First-principles data

We ran SevenNet-0 (machine-learned potential) on TaTiPt10 (Pmmm) and found that its formation energy per atom is -0.58 eV per atom.

We ran TM on RaPb2P2 (P-3m1) and found that its formation energy per atom is -0.29 eV per atom.

When ZnInAsS (R3m) is calculated with PBEsol, the formation energy per atom is -0.39 eV per atom.

When orthorhombic Co2Ag3Ir3 (Amm2, orthorhombic) is calculated with r²SCAN (remark: doubtful: it includes the strain energy of another functional's geometry), the formation energy per atom is 0.32 eV per atom.

In the lab, Y2SiO5 (C2/c) shows a formation enthalpy of -2868 kJ/mol (high-temperature drop solution calorimetry). We ran MACE-MPA-0 (machine-learned potential) on orthorhombic yttrium oxyorthosilicate (Pnma, orthorhombic) and found that its formation energy per atom is -3.44 eV per atom.

When monoclinic HfZrO6 (Pm, monoclinic) is calculated with r²SCAN+D3(BJ), the formation energy per atom is -2.72 eV per atom.

When Sr2FeMoSe6 (Fm-3m) is calculated with r²SCAN (remark: doubtful), the formation energy per atom is -0.89 eV per atom.

Experimentally, SiO2 (P3221) has a formation enthalpy of -910.94 kJ/mol (alpha, 298 K). When alpha-quartz SiO2 (P3221) is calculated with SCAN+rVV10, the formation energy per atom is -3.11 eV per atom.

When monoclinic WAlSe4 (C2/m, monoclinic) is calculated with LDA, the formation energy per atom is -0.48 eV per atom.

We ran SevenNet-l3i5 (machine-learned potential) on orthorhombic Ca2Fe2Cu (Immm, orthorhombic) (remark: not the ground state; doubtful: it relaxed to a cell whose proportions differ from the given one's by over 8%) and found that its formation energy per atom is 0.14 eV per atom.

When hexagonal ZrIrSi (P-62m, hexagonal) is calculated with r²SCAN+SOC, the formation energy per atom is -1.03 eV per atom.

We ran SevenNet-0+D3(BJ) (machine-learned potential) on tetragonal carbon dioxide (P42/mnm, tetragonal) (remark: doubtful: it relaxed to a cell whose proportions differ from the given one's by over 8%) and found that its formation energy per atom is -1.35 eV per atom.

We ran SevenNet-0+D3(BJ) (machine-learned potential) on monoclinic NaZrPO5 (C2/c, monoclinic) and found that its formation energy per atom is -2.76 eV per atom.

We ran LDA on CsInS2 (R-3m) (remark: doubtful: it includes the strain energy of another functional's geometry) and found that its formation energy per atom is -1.00 eV per atom.

We ran rVV10 on TiVNb2S8 (P-3m1) and found that its formation energy per atom is -1.17 eV per atom.

We ran PBEsol on BaCaZnSe3 (P1) (P1 order with 61% unlike pairs) and found that its formation energy per atom is -1.55 eV per atom.

When KO3I (P21/m) is measured, the formation enthalpy is -508.2 kJ/mol (monoclinic, 298 K). When monoclinic KO3I (P21/m, monoclinic) is calculated with TPSS (remark: doubtful: it includes the strain energy of another functional's geometry), the formation energy per atom is -0.92 eV per atom.

We ran PET-OMat-S (machine-learned potential) on trigonal LaLiCu2Ni2 (P-3m1, trigonal) and found that its formation energy per atom is -0.12 eV per atom.

When monoclinic Pd2PtHg2O8 (C2/m, monoclinic) is calculated with PBEsol (remark: doubtful: two programs disagree under PBEsol), the formation energy per atom is -0.45 eV per atom.

We ran PBEsol on orthorhombic dicalcium germanate (Ama2, orthorhombic) and found that its formation energy per atom is -2.60 eV per atom.

When tetragonal Y2Ni3InGe4 (P-4m2, tetragonal) is calculated with vdW-DF-cx (remark: doubtful: it includes the strain energy of another functional's geometry), the formation energy per atom is -0.59 eV per atom.

We ran HSE06 on rhombohedral Sc4Pt3In (R-3m, rhombohedral) and found that its formation energy per atom is -1.17 eV per atom.

When LiMgBN2 (I-4m2) is calculated with RPA@r²SCAN, the formation energy per atom is -1.04 eV per atom.

When trigonal AgCu3Al6 (P3m1, trigonal) is calculated with SevenNet-0 (machine-learned potential), the formation energy per atom is -0.14 eV per atom.